Q: What does PET-MAD-S 1.6+D3(BJ) (machine-learned potential) give for phosphorus at the selenium position (P(Se)) (site 4 of 5) in triclinic Zr2Sn2S3Se5 (space group P1) (1/10 substitution)?
A: The substitution energy is 2.03 eV.

Q: What does PBE give for the (110) surface plane of cubic BAs (5.1 Å slab)?
A: The surface energy is 1.47 J/m².

Q: What does PBE give for the (10-10) surface plane of trigonal AuCdSn2 (space group P-3m1) (11.7 Å slab) (remark: doubtful: it includes the strain energy of another functional's geometry)?
A: The surface energy is 0.54 J/m².

Task: estimate the PET-OMAD-S (machine-learned potential) result for the (110) surface plane of tetragonal TaRu2Al (space group P4/mmm) (6.5 Å slab).
Answer: surface energy 2.62 J/m²

Q: What does PBEsol give for a neutral nitrogen vacancy (V(N)) (next to 6 Ti) in trigonal HfTi2N3 (space group P-3m1) (24-atom supercell)?
A: The density of states within about 0.4 eV of the Fermi level is 0.407 states/eV per atom.

Task: estimate the PET-OMat-S (machine-learned potential) result for manganese at the cobalt position (Mn(Co)) in CaF2-type CoSi2 (1/8 substitution).
Answer: substitution energy 1.29 eV

Q: What does PBEsol give for a thin film exposing the (010) face of Ag2InSn (~10 Å thick, indexed on the ordered crystal's axes)?
A: The work function is 4.22 eV.

Q: What does PBE+D3 give for the (100) surface plane of tetragonal SnSiO4 (space group P-42_1m) (9.1 Å slab)?
A: The ionization energy is 7.47 eV.

Q: What does r²SCAN give for the (010) surface plane of orthorhombic TaNbSb2 (space group Imm2) (7.5 Å slab)?
A: The work function is 4.55 eV.

Q: What does LDA give for a sheet of VSn2S6 (space group C2/m) (1 layer)?
A: The density of states within about 0.2 eV of the Fermi level is 0.432 states/eV per atom, the spin polarisation near the Fermi level is 86.10 % and the largest spin moment on one atom is 1.140 μB.

Q: What does PBE give for lead at the aluminum position (Pb(Al)) (next to 3 Al and 11 Li) in monoclinic Li5Al4 (space group C2/m) (1/32 substitution)?
A: The substitution energy is 0.12 eV.

Q: What does LDA give for a neutral silicon vacancy (V(Si)) in orthorhombic SiGe (space group Pmma) (-1.2% biaxial strain in the (100) plane (cubic {110}), 32-atom supercell)?
A: The calculated gap between filled and empty levels is 0.000 eV.

Task: estimate the r²SCAN result for indium at the germanium position (In(Ge)) in orthorhombic GeSi7 (space group Amm2) (1/4 substitution).
Answer: lattice constant a 3.858 Å, lattice constant b 7.782 Å, lattice constant c 11.03 Å, mean distance from the doped site to its 4 nearest neighbours 2.543 Å and change in volume per atom 1.470 %

Q: What does MACE-MPA-0 (machine-learned potential) give for a neutral Na interstitial in Na2Te (space group Fm-3m) (24-atom cell, Te-rich)?
A: The formation energy is 1.47 eV.

When InSe (P-6m2) is measured, the optical gap is 1.9 eV (film, 2 layers, 300 K, photoluminescence).
Q: What does vdW-DF2 give for an isolated sheet of ε-InSe (3-layer stack)?
A: The calculated smallest direct gap is 0.818 eV.

Task: estimate the LDA result for bismuth at the cadmium position (Bi(Cd)) in tetragonal MgCdTe2 (space group P4/mmm) (1/8 substitution).
Answer: density of states within about 0.4 eV of the Fermi level 0.134 states/eV per atom